DFT results

α-Li2IrO3 in C2/m by vdW-DF3-opt2 (remark: without LO-TO splitting) → top zone-centre optical mode 598 cm⁻¹; vs measured: highest zone-centre phonon 640 cm⁻¹ (powder, micro-Raman)
rhodochrosite (MnCO3) in R-3c by optB86b-vdW → elastic tensor component C33 121 GPa, elastic tensor component C44 40.9 GPa, elastic tensor component C66 59.7 GPa; vs measured: C33 133 GPa (Brillouin scattering), C44 44.5 GPa (Brillouin scattering), C66 66 GPa (Brillouin scattering)
hexagonal ReB2 in P63/mmc by revPBE → volume 9.2 A^3/atom; vs measured: volume 9.08 Å³/atom (diffraction)
monoclinic beryllium aluminum oxide BeAl6O10 in P2_1/c by r2SCAN+rVV10 → volume 8.6 A^3/atom
Ag2PdO2 in Immm by BLYP → lattice parameter a 3.120 Å, lattice parameter b 4.559 Å, cell length c 10.900 Å; vs measured: a = 3.008 Å (X-ray powder diffraction, on the paper's own axes)
K3Ta2AsS11 in Cc by vdW-DF2 → lattice parameter a 14.814 Å, lattice parameter b 12.816 Å, cell length c 9.841 Å, β angle 100.67 °
orthorhombic aluminum tungsten oxide Al2W3O12 in Pbcn by r2SCAN+rVV10 → lattice parameter a 12.472 Å, lattice parameter b 9.040 Å, cell length c 9.106 Å
YNiAl in P-62m by LAK → formation energy per atom -0.52 eV per atom
tetragonal ZnNa2Ge2Se6 in I4/mcm by HSEsol → calculated energy gap 2.29 eV; vs measured: ZnNa2Ge2Se6 (tetragonal): band gap 2.36 eV
wurtzite CdS in P63mc by r2SCAN+rVV10 (remark: of the electrons alone, at long wavelengths) → refr. index 2.33, double refraction 0.0169; vs measured: refractive index 2.506 (greenockite, at 589 nm), size of the birefringence 0.03 (single crystal)
TlTiO(PO4) in Pna21 by B3LYP → formation energy per atom -2.57 eV per atom
rock salt SrTe in Fm-3m by optB86b-vdW → elastic tensor component C33 87.2 GPa, elastic tensor component C44 15.0 GPa, elastic tensor component C66 15.0 GPa
orthorhombic iridium germanide IrGe in Pnma by B3LYP → formation energy per atom -0.38 eV per atom; vs measured: formation enthalpy -66.2 kJ/mol (by direct synthesis calorimetry)
gamma-Si3N4 in Fd-3m, on the r2SCAN structure by DD-RSH-CAM → calculated Eg^dir 5.43 eV; vs measured: band gap 4.85 eV (powder, soft X-ray emission and absorption)
cubic Fe2Ca3Si3O12 in Ia-3d by r2SCAN+rVV10 → calculated Eg^dir 2.00 eV
BaMgF4 in Cmc21 by r2SCAN → elastic tensor component C33 102 GPa, elastic tensor component C44 25.0 GPa, elastic tensor component C66 32.9 GPa
alpha-CeC2 by optB86b-vdW → spin moment at the Ce site 0.00 μ_B; vs measured: ordered moment 1.74 μB (tetragonal, for Ce, 4.2 K)
HoRh in Pm-3m by revPBE → formation energy per atom -0.87 eV per atom; vs measured: formation enthalpy -174 kJ/mol (298 K, high temperature calorimetry)
BaSn2S5 in Pccn, on the r2SCAN+rVV10 structure by G₀W₀@r2SCAN, plus r2SCAN's shift by spin-orbit coupling → calculated energy gap 2.75 eV; vs measured: BaSn2S5 (orthorhombic): band gap 2.35 eV (single crystal, approximate value)
cubic Eu in Im-3m by revPBE+D3 → elastic tensor component C33 17.7 GPa, elastic tensor component C44 19.5 GPa, elastic tensor component C66 19.5 GPa
cubic perovskite TiCaO3 by RPBE → formation energy per atom -2.89 eV per atom; vs measured: TiCaO3 (Pnma): formation enthalpy -1658.5 kJ/mol (298 K)
La3Si2 in P4/mbm by vdW-DF-cx → magnetization M 0.00 Bohr magnetons per atom
zinc blende BP, on the r2SCAN structure by HSE06 with spin-orbit coupling → calculated energy gap 1.94 eV; vs measured: band gap 2.0 eV (298 K)
C15 Co2Zr in Fd-3m by PBE+D3 → magnetization M 0.00 Bohr magnetons per atom